Crystal; Space group; Case; measured; Method; Result
Al2SiO5; I41/amd; -; Al2SiO5 (andalusite, Pnnm): density = 3.17 g/cm³ (specific gravity); PBEsol; "ρ 3.35 g cm⁻³; ΔE vs. competing phases 18 meV per atom"
ScNb3N3; Pm-3m; -; -; r2SCAN; "ρ 7.21 g cm⁻³; ΔE vs. competing phases 110 meV per atom; cohesive energy 6.80 eV per atom; density of states at the Fermi level 0.32 per eV per atom"
HfSi2O6; C2/c; -; -; Boltzmann equation in r2SCAN; "wave-like tunneling fraction of the lattice thermal conductivity at room temperature calculated with r2SCAN 3.00 %; max-to-min anisotropy ratio of the phonon thermal conductivity at room temperature from r²SCAN BTE calculations 1.60; r2SCAN BTE phonon thermal conductivity κ_ph in the direction of poorest heat conduction at room temperature 8.45 W/m-K; mean phonon Γ/ω (r2SCAN, 300 K) 1.1 %; κ_l,avg (300 K, phonon BTE, r2SCAN) 10.44 W/m-K"
delafossite CuGaO2; R-3m; -; band gap = 2.55 eV (powder, optical absorption); r2SCAN; calculated band-gap energy 1.3 eV
Sc4In2O9; P-3c1; -; -; HSE06; calculated direct band gap 5.56 eV
Hf2B2N; P-6m2; -; -; r2SCAN; formation enthalpy -1.4 eV per atom
KPo4Te3; Pm-3m; -; -; r2SCAN+rVV10; net magnetic moment μ 0.0 Bohr magnetons per atom
SbTe; P-3m1; -; -; HSE06 with spin-orbit coupling; "energy gap E_g from HSE06 with spin-orbit interaction 0.00 eV; E_inv (HSE06, negative for inverted bands) -0.35 eV; topological gap (HSE06) 0.00 eV"
Ga6ON5; P3m1; wavelength: 555, thickness: 200; -; PBEsol, from the optical spectrum; ω_p,intra 2.15 eV
LiVO3; C2/c; -; -; a fit to the RPA's screening (on r2SCAN's bands); range-separation parameter μ 1.29 Å⁻¹
Pd5Ag3Au4 (010); Pmm2; -; -; r2SCAN; surface energy 1.4 J/m2
La4LuBiV6O24; C2; temperature: 300; -; Boltzmann equation in the hybrid HSE06; "HSE06 lattice thermal conductivity κ_lat at room temperature, averaged over x, y and z 1.49 W/m-K; LTC in the most thermally resistive direction at room temperature from the phonon Boltzmann equation at the HSE06 level 1.29 W/m-K; lattice thermal conductivity anisotropy ratio κ_max/κ_min at room temperature (BTE, HSE06) 1.39; mode-averaged phonon linewidth normalized by frequency at room temperature with the HSE06 hybrid functional 3.3 %"